Computed values

crystal & symmetry & case & observed & method & remark & volume [A^3/atom] \\
\hline
AlInBSb3 & Cc, monoclinic & - & - & PET-OMat-S (machine-learned potential) & - & 27.6 \\
Ca2PbO3 & P-3m1 & - & - & GGA-PBEsol & - & 14.8 \\
InAlGa4N6 & R3, rhombohedral & - & - & GGA-PBEsol & - & 11.8 \\
C30H32N2O2 & P-1, triclinic & external pressure of 2 GPa & C30H32N2O2 (P-1) at ambient pressure: volume = 9.14 Å³/atom (293 K, diffraction) & HSE06+D3(BJ) & doubtful: the cell isn't fully relaxed & 7.6 \\
Ag2RuFeO8 & I-4, tetragonal & - & - & GGA-PBEsol & - & 11.9 \\
rock-salt zinc selenide & - & - & ZnSe (F-43m): volume = 22.55 Å³/atom (diffraction) & r2SCAN+D3(BJ) & - & 18.4 \\
Ga2Ru3Ta3 & R3m, rhombohedral & - & - & HSEsol & - & 14.8 \\
AuNb4 & Fmmm, orthorhombic & - & - & GGA-PBEsol & - & 17.3 \\